sodium copper chloride (NaCuCl2) (P4/mmm, no. 123) by GW (G₀W₀@PBE) → calculated energy band gap 1.6 eV
tantalum vanadium oxide (TaVO4) (Pmn21, no. 31) by SevenNet-0 (machine-learned potential) → volume 12 Å3/atom
GeSc2Se2Te2 (Imm2, no. 44) by DFT (PBEsol) → theoretical density 5.374 g/cm³, mean nearest-neighbor separation 2.697 Å, lattice parameter a 5.604 Å, b-axis length 5.694 Å, c-axis lattice parameter 11.15 Å, avg. 1NN shell distance (Sc site) 2.785 Å
Ba3O2Se (I4/mmm, no. 139) by HSE06@PBE → calculated direct band gap 2.706 eV
paraelectric LiNbO3 by DFT (PBEsol) → lattice parameter a 5.183 Å, c-axis lattice parameter 13.65 Å, theoretical density 4.639 g/cm³, mean nearest-neighbor separation 1.970 Å, shortest interatomic distance involving Nb 1.981 Å [expt.: a = 5.138, c = 13.499 Å (diffraction); LiNbO3 (R3c): density = 4644 kg/m³ (single crystal, 277 K)]
Hf-Ni-Sn compound Hf2Ni2Sn (P4/mbm, no. 127), +2.25% axial strain in the [100] direction by PET-MAD-S 1.6 (machine-learned potential) → volume 17 Å3/atom
ordered SnS0.75Se1.25 (Cm, no. 8) by PBE+D3(BJ) → formation energy from the elements -0.4 eV/atom
TiSiO4 (P2), +1.5% shear strain between [100] and [001] by rigid-ion Morse (force field) → strain energy per atom 0.254 meV per atom, shear stress 0.386 GPa
yttrium gallium nitride (YGaN2) (P4/mmm, no. 123), at 3 GPa by DFT-LDA (remark: doubtful) → density of states within about 0.2 eV of the Fermi energy 0.139 states/eV per atom
Cd2Sb2O7 (C2/m, no. 12) by PET-MAD-S 1.6 (machine-learned potential) → bulk modulus K 92 GPa
Y2CN (R-3m, no. 166) by DFT (PBE) → density of states within about 0.2 eV of the Fermi energy 0.692 states/eV per atom, ⟨vF⟩ 3.665 10⁵ m/s, G_Hill 73.16 GPa, E_VRH 186.6 GPa, second-order elastic constant C11 228.4 GPa, second-order elastic constant C12 104.6 GPa
copper chromium oxide (Cu2Cr3O7) (P21/m, no. 11) by DFT (r2SCAN) → net magnetization 0.5 Bohr magnetons per atom
Cr2HF (P-4m2, no. 115), at 1.5 GPa by DFT (r2SCAN) (remark: not the ground state) → density of states within about 0.2 eV of the Fermi energy 0.835 states/eV per atom, ⟨vF⟩ 1.896 10⁵ m/s, degree of spin polarisation around EF 64.62 %, maximum atom-resolved spin moment 2.967 μB
cubic perovskite CsPbF3 by DFT (PBEsol) → theoretical density 5.948 g/cm³, mean nearest-neighbor separation 2.601 Å, lattice parameter a 4.804 Å, average distance from the Pb site to its 6 nearest neighbors 2.402 Å [expt.: density = 6 g/cm³, a = 4.81 Å (perovskite, high-temperature form)]
ordered Ba0.5Ca0.5TiO3 (Imm2, no. 44) by DFT (PBE) → formation energy from the elements -3.1 eV/atom
SrPbAsI (Pmm2, no. 25), at 1.5 GPa by PET-OMAD-S (machine-learned potential) → volume 42 Å3/atom
zinc-blende AlP (F-43m), +3.38% shear strain between [110] and [001] by DFT-LDA → mean nearest-neighbor separation 2.339 Å, minimum distance from P to its nearest neighbors 2.339 Å, longest P–neighbour distance in the first coordination sphere 2.368 Å
ordered LiHgSnSb1.5As0.5 (Fmm2, no. 42) by DFT (PBE) → volume 29 Å3/atom
hafnium niobium selenide (HfNbSe4) (P2/m, no. 10), at 2 GPa by r2SCAN+D3(BJ) → lattice parameter a 6.018 Å, b-axis length 3.568 Å, c-axis lattice parameter 6.208 Å, theoretical density 7.317 g/cm³, mean nearest-neighbor separation 2.606 Å, minimum distance from Se to its nearest neighbors 2.598 Å
ordered Mg0.2Cd0.6Zn0.2Te (Cm, no. 8), under biaxial strain of +2% in the (001) plane, other dimensions fixed by DFT (PBEsol) → electron effective mass m* 0.08 m_0
zirconium molybdenum nitride (ZrMoN2) (P-6, no. 174) by SevenNet-l3i5 (machine-learned potential) → volume 12 Å3/atom
ordered Sc0.5In0.5N (P4/mmm, no. 123) by DFT (PBEsol) (remark: doubtful) → orientationally averaged effective hole mass (harmonic average) 0.519 m_0
YScInAlO6 (R3, no. 146), +3% axial strain in the [1-100] direction by SCAN → calculated direct band gap 4.258 eV
lithium tin carbide (Li2Sn2C3) (R3m, no. 160), at 6 GPa by DFT (r2SCAN) → density of states within about 0.2 eV of the Fermi energy 0.287 states/eV per atom